DFT results

| Crystal | Space group | Case | Theory | Remark | Result | experimental value |
|---|---|---|---|---|---|---|
| SrCu2O3 | Pmmn | pressurized to 10 GPa | OFR2 | - | DOS within ~0.4 eV of EF 0.292 states/eV per atom | - |
| VCrC | P-31m | same cell size and shape as VCrN | mBEEF | - | DOS within ~0.4 eV of EF 0.643 states/eV per atom | - |
| BaAg2SnSe4 | I-42m | - | MS1 | - | DOS within ~0.4 eV of EF 0.034 states/eV per atom | - |
| MoPd2 | I4/mmm | - | AM05 | - | DOS within ~0.4 eV of EF 0.747 states/eV per atom | - |
| Sc8C4S2TeSe | Imm2 | - | SG4 | - | DOS within ~0.4 eV of EF 0.177 states/eV per atom | - |
| Pd3NiAu2 | P4/mmm | in the ferromagnetic phase | GGA-PBEsol | - | DOS within ~0.4 eV of EF 1.022 states/eV per atom; spin polarization near the Fermi level -35.72 %; maximum local spin moment 0.840 μB | - |
| HT-TiPtGe | Pnma | -2.25% (001) biaxial strain, out-of-plane dimension fixed | GGA-PBEsol | doubtful: the average over energy may be far from the value at the Fermi level itself, and can even change the other way | DOS within ~0.4 eV of EF 0.418 states/eV per atom | - |
| TaMo3Se6Te2 | Cm | -2% [100] uniaxial strain | r2SCAN+D3(BJ) | - | DOS within ~0.4 eV of EF 0.337 states/eV per atom; E(ε) − E(0) 1.284 meV per atom; uniaxial stress (+ tensile, − compressive) -1.094 GPa | - |
| Al3In3P2N3Sb | Pmm2 | -0.5% (100) biaxial strain | MVS | - | DOS within ~0.4 eV of EF 0.202 states/eV per atom | - |
| Ga2AlN2Sb | P63mc | pressurized to 0.5 GPa | r2SCAN+D3(BJ) | doubtful | DOS within ~0.4 eV of EF 0.180 states/eV per atom | - |
| K2ZrTaN6 | I4/mmm | - | rMS-RPBEl | - | DOS within ~0.4 eV of EF 1.001 states/eV per atom | - |
| Ba2IrScO6 | P4/mmm | P4/mmm configuration, 67% heteroatomic pairs | r²SCAN | - | DOS within ~0.4 eV of EF 0.286 states/eV per atom; maximum local spin moment 1.094 μB; relative energy E_rel (reference: Fm-3m ordering) 54.88 meV per atom | - |
| RuCo2Ni2Si10 | R3m | pressurized to 3 GPa | GGA-PBEsol | - | DOS within ~0.4 eV of EF 0.274 states/eV per atom | - |
| InHBrI | P3m1 | - | vdW-DF-C09 | - | DOS within ~0.4 eV of EF 0.373 states/eV per atom | - |
| HfMoSn2Se8 | C2/m | - | r2SCAN+rVV10 | - | DOS within ~0.4 eV of EF 0.374 states/eV per atom; spin polarization near the Fermi level 41.11 %; maximum local spin moment 1.708 μB | - |
| BiSb3S3 | R-3m | +1% biaxial strain in the (0001) plane | HSE06+D3(BJ) | - | DOS within ~0.4 eV of EF 0.073 states/eV per atom | - |
| ScNb2O6 | P21 | - | optB88-vdW | - | DOS within ~0.4 eV of EF 0.412 states/eV per atom | - |
| Ba4Rh2AgAuN2 | P4/mmm | P4/mmm configuration, 0% heteroatomic pairs | GGA-PBEsol | - | DOS within ~0.4 eV of EF 0.406 states/eV per atom; relative energy E_rel (reference: I4/mmm ordering) -1.224 meV per atom | - |
| HfTiPt9In | I4/mmm | pressurized to 2 GPa | GGA-PBEsol | - | DOS within ~0.4 eV of EF 0.398 states/eV per atom | - |
| Sr4WSnO8 | P4/mmm | - | EV93 | - | DOS within ~0.4 eV of EF 0.190 states/eV per atom | - |
| WTiSn2Se8 | C2/m | +1% (001) biaxial strain | r²SCAN | doubtful: the average over energy may be far from the value at the Fermi level itself, and can even change the other way | DOS within ~0.4 eV of EF 0.458 states/eV per atom | - |
| Ba2TiO3H | Immm | - | HSE | - | DOS within ~0.4 eV of EF 0.124 states/eV per atom; shear modulus (VRH average) 48.90 GPa; Young's modulus E in the Hill approximation 125.0 GPa; highest Γ-point phonon frequency of the simulation cell 1466 1/cm; Poisson's ratio (Hill) 0.279; longitudinal wave speed cL in a polycrystal 5.246 km s⁻¹ | - |
| VMoB2 | Cc | - | BLYP | - | DOS within ~0.4 eV of EF 0.466 states/eV per atom | - |
| Cd4Sn2S3Se3 | Cm | - | r²SCAN | - | DOS within ~0.4 eV of EF 0.112 states/eV per atom; shear modulus (VRH average) 28.45 GPa; Young's modulus E in the Hill approximation 74.25 GPa; Poisson's ratio (Hill) 0.305; longitudinal wave speed cL in a polycrystal 4.065 km s⁻¹; shear sound speed (polycrystalline) 2.153 km s⁻¹ | - |
| UCo2Ni2In | P-4m2 | - | r2SCAN+rVV10 | - | DOS within ~0.4 eV of EF 1.036 states/eV per atom; relative energy E_rel (reference: Imm2 ordering) -2.887 meV per atom | - |
| NbMo2SiC4 | P3m1 | P3m1 configuration, 30% heteroatomic pairs | HSE | - | DOS within ~0.4 eV of EF 0.354 states/eV per atom | - |
| Mn2Ag2AsS6 | C2/m | spins ferromagnetic | GGA-PBEsol | - | DOS within ~0.4 eV of EF 0.531 states/eV per atom; spin polarization near the Fermi level -55.80 %; maximum local spin moment 1.665 μB | - |
| Ta3MoSe8 | Imm2 | +1% uniaxial strain along [100], other dimensions held | r2SCAN+D3(BJ) | - | DOS within ~0.4 eV of EF 0.560 states/eV per atom; E(ε) − E(0) 1.054 meV per atom; uniaxial stress (+ tensile, − compressive) 1.652 GPa | - |
| uranium diantimonide (USb2) | P4/nmm | - | HSEsol | - | DOS within ~0.4 eV of EF 0.312 states/eV per atom; maximum local spin moment 2.042 μB | ordered moment = 1.88 μB (for U) |
| γ-tungsten oxide (W18O49) | - | +1.5% (001) biaxial strain, out-of-plane dimension fixed | BLYP | - | DOS within ~0.4 eV of EF 0.191 states/eV per atom | - |
| Nb3Ru5Ni4 | Pmmm | -3% biaxial strain in the (100) plane | AM05 | - | DOS within ~0.4 eV of EF 0.853 states/eV per atom | - |
| PtNi4 | I4/mmm | in the ferromagnetic phase | PBEsol+SOC | - | DOS within ~0.4 eV of EF 1.571 states/eV per atom; maximum local spin moment 0.652 μB; maximum absolute local orbital moment 0.060 μB | - |